{"compound": "orthorhombic Ta2NbN3", "space_group": "Pmm2", "method": "PET-OMat-S (machine-learned potential)", "formation energy [eV/atom]": -1.14}
{"compound": "orthorhombic ScGeSbTe4", "space_group": "Cmme", "system": "+1.6% biaxial strain in the (001) plane", "method": "LDA", "average volume per atom [Å3/atom]": 29.7}
{"compound": "ZnSc2S4", "system": "sheet, on the lattice of ZnAl2S4", "method": "HSE06", "remark": "doubtful: this k-mesh is coarse for a metal", "vacuum work function [eV]": 7.34}
{"compound": "trigonal ordered Ga0.5Al0.5Se0.75S0.25", "space_group": "P3m1", "system": "at 6 GPa", "method": "PBE+D3(BJ)", "volumetric change [%]": -11.82}
{"compound": "rhombohedral Y2O3 (yttria)", "space_group": "R-3c", "system": "+1.5% biaxial strain in the (0001) plane", "method": "RPBE", "electron effective mass [m0]": 0.53}
{"compound": "orthorhombic MgCo3Ni3Sn6", "space_group": "Cmm2", "system": "+1.6% biaxial strain in the (001) plane, other dimensions held", "method": "PBEsol", "magnetic moment per atom [μB/atom]": 0.09}
{"compound": "hexagonal HfSiO4 (hafnium orthosilicate)", "space_group": "P-6m2", "method": "AM05", "electron effective mass [m0]": 0.66}
{"compound": "Ni2Sb2S3Se3", "space_group": "R3", "method": "optB88-vdW", "formation energy [eV/atom]": -0.23}
{"compound": "monoclinic CsRbTiBr3I3", "space_group": "C2", "method": "PBE", "formation energy [eV/atom]": -1.62}
{"compound": "cubic Cs2NaAlCl6", "space_group": "Fm-3m", "method": "PBE+D3(BJ)", "average volume per atom [Å3/atom]": 27.0}
{"compound": "Cd3SSeTe", "space_group": "Cc", "method": "PET-OMAD-S+D3(BJ) (machine-learned potential)", "bulk elastic modulus [GPa]": 55}
{"compound": "ReO3-type tungsten(VI) oxide", "system": "-0.5% biaxial strain in the (001) plane", "method": "PBE", "remark": "without LO-TO splitting", "highest-frequency Γ mode without LO–TO splitting [1/cm]": 581}
{"compound": "GeSb2Te4 (GST124)", "system": "ultrathin sheet", "method": "r2SCAN", "E_vac − E_VBM [eV]": 4.92}
{"compound": "monoclinic ZrO2", "space_group": "P21/c", "system": "+1.2% shear strain between [010] and [001]", "method": "PBEsol", "remark": "doubtful: the differences between the cells may be largely numerical noise or rounding", "electron effective mass [m0]": 1.60}
{"compound": "trigonal ordered Ga0.5Al0.5P", "space_group": "P3m1", "method": "PET-MAD-S 1.6 (machine-learned potential)", "lowest optical-branch frequency at the BZ center (negative for an imaginary mode) [1/cm]": 72.20}
{"compound": "trigonal B2NP", "space_group": "P3m1", "system": "+1% biaxial strain in the (11-20) plane", "method": "PET-MAD-S 1.6 (machine-learned potential)", "strain energy [meV/atom]": 2.695, "average in-plane stress (σxx + σyy)/2 (tensile > 0) [GPa]": 4.983}
{"compound": "Mg4ZnCdO6", "space_group": "Pm", "system": "+1% biaxial strain in the (001) plane, other dimensions held", "method": "PBE", "remark": "doubtful", "hole effective mass mh* harmonically averaged over directions [m0]": 1.628}
{"compound": "orthorhombic CsCu2Br3", "space_group": "Cmcm", "system": "at 2 GPa", "method": "PBEsol", "calculated electronic band gap [eV]": 1.49, "measured": "CsCu2Br3 (Cmcm) at ambient pressure: optical gap 3.89 eV (powder, photoluminescence excitation peak at room temperature)"}
{"compound": "CdSnO2", "space_group": "P4/nmm", "method": "rev-vdW-DF2", "average volume per atom [Å3/atom]": 16.4}
{"compound": "monoclinic ordered AlP0.5As0.25Sb0.25", "space_group": "Pm", "method": "r2SCAN", "average volume per atom [Å3/atom]": 23.2}
{"compound": "Ge3SiO8", "space_group": "Immm", "method": "PBEsol", "hole effective mass mh* harmonically averaged over directions [m0]": 1.264}
{"compound": "monoclinic ordered W0.5Mo0.5S0.25Se1.75", "space_group": "Cm", "system": "-1.5% biaxial strain in the (100) plane", "method": "PBE+D3(BJ)", "longest W–X distance (X = first-shell neighbor) [Å]": 2.531, "relative change in the (100) interplanar spacing [%]": 0.598}
{"compound": "VIrSb", "space_group": "Pbca", "method": "PBE", "lattice constant a [Å]": 6.329, "unit-cell edge length b [Å]": 7.254, "length of lattice vector c [Å]": 9.435}
{"compound": "trigonal HfGeSi2Se8", "space_group": "P3m1", "method": "LDA", "formation energy [eV/atom]": 0.10}